Calculated properties

Q: What does DFT-r2SCAN give for Y3NbO7 (space group Cmmm)?
A: The volume per atom is 13 Å³ per atom.

Task: estimate the PET-OMat-S+D3(BJ) (machine-learned potential) result for BiCl2CuS (space group Cmcm, No. 63) (+1% uniaxial strain along [100]).
Answer: volume per atom 21 Å³ per atom
In the lab, unstrained BiCl2CuS (Cmcm) shows a volume of 21.81 Å³/atom (diffraction).

Task: estimate the PET-OMat-S (machine-learned potential) result for GaN5Sc3Y (space group R3m, No. 160).
Answer: volume per atom 12 Å³ per atom

Q: What does SevenNet-l3i5 (machine-learned potential) give for Mg2PbSeTe2 (space group Imm2, No. 44)?
A: The volume per atom is 37 Å³ per atom.

Q: What does PET-OMAD-S (machine-learned potential) give for Si5Ge2Sn3 (space group R3m)?
A: The volume per atom is 24 Å³ per atom.

Task: estimate the DFT-PBE result for GaIn2Sb3 (space group I-4m2, No. 119).
Answer: volume per atom 34 Å³ per atom

Q: What does DFT-PBE give for Al5Mg (space group P2/m, No. 10)?
A: The volume per atom is 17 Å³ per atom.

Q: What does DFT-PBEsol give for N4Sn3 (space group P63, No. 173)?
A: The volume per atom is 17 Å³ per atom.

Q: What does DFT-PBEsol give for Al4Cu2IrNi (space group Pmm2, No. 25)?
A: The volume per atom is 13 Å³ per atom.

Task: estimate the DFT-PBE result for As3BiCa3P2Zn6 (space group P31m, No. 157) (+0.8% uniaxial strain along [11-20]).
Answer: volume per atom 22 Å³ per atom

Q: What does MACE-MPA-0 (machine-learned potential) give for CoMg3O4 (space group Pm)?
A: The volume per atom is 12 Å³ per atom.

Q: What does rev-vdW-DF2 give for MoS2Se6W3 (space group P3m1, No. 156)?
A: The volume per atom is 20 Å³ per atom.

Q: What does DFT-PBE give for O3ScY (space group R3c, No. 161)?
A: The volume per atom is 13 Å³ per atom.

Q: What does PET-MAD-S 1.6 (machine-learned potential) give for Ge5Si2C3 (space group Cm)?
A: The volume per atom is 14 Å³ per atom.

Task: estimate the PET-OMat-S (machine-learned potential) result for B4Co3Fe (space group Pm, No. 6).
Answer: volume per atom 8 Å³ per atom

Task: estimate the PET-OMat-S (machine-learned potential) result for Cu3GaNi3Ta (space group Pmmm, No. 47) (-1.6% uniaxial strain along [100]).
Answer: volume per atom 12 Å³ per atom

Q: What does PET-MAD-S 1.6 (machine-learned potential) give for ClGa2Sb (space group R-3m, No. 166)?
A: The volume per atom is 24 Å³ per atom.

Task: estimate the MACE-MPA-0 (machine-learned potential) result for InGaAs2 (space group Pmn21).
Answer: volume per atom 27 Å³ per atom

Q: What does rev-vdW-DF2 give for C3GePb4 (space group P3m1, No. 156)?
A: The volume per atom is 22 Å³ per atom.

Task: estimate the DFT-PBE result for Co2MgS2Sn2 (space group C2/m, No. 12) (-4.5% biaxial strain in the (001) plane).
Answer: volume per atom 17 Å³ per atom

Q: What does r²SCAN+D3(BJ) give for ordered InSe0.25S0.75 (space group P-3m1, No. 164) (P-3m1 order with 17% unlike pairs)?
A: The volume per atom is 27 Å³ per atom.

Q: What does DFT-PBEsol give for AlCu3 (space group P63/mmc, No. 194)?
A: The volume per atom is 12 Å³ per atom.

Task: estimate the DFT-PBE result for Ag2In (space group Pmm2, No. 25) (-1.2% biaxial strain in the (100) plane).
Answer: volume per atom 20 Å³ per atom

Task: estimate the PET-MAD-S 1.6 (machine-learned potential) result for Ba2O6TiZr (space group Pmm2, No. 25) (+3% biaxial strain in the (001) plane).
Answer: volume per atom 15 Å³ per atom